DFT results

With HSE06, we obtain for magnesium cadmium nickel oxide (MgCd2NiO4) (P3m1, no. 156) a net spin moment of 0.3 Bohr magnetons per atom. Calculations on I2O5 (iodic anhydride) (P21/c, no. 14) with vdW-DF-C09 yield a harmonic mean of the directional hole effective masses of 4.195 m0. Calculations on a sheet of AsSbSeTe2 (+6% biaxial strain in its plane) with MACE-MPA-0 (machine-learned potential) (remark: without LO-TO splitting) yield a highest-frequency Γ mode without LO–TO splitting of 177 1/cm. With LDA, we obtain for strontium gallium niobium oxide (Sr2GaNbO6) (P4/mmm, no. 123) a computed minimum direct energy gap of 1.466 eV. Measurements on Sr2GaNbO6 (I4/m) find a band gap of 3.8 eV (powder, diffuse reflectance).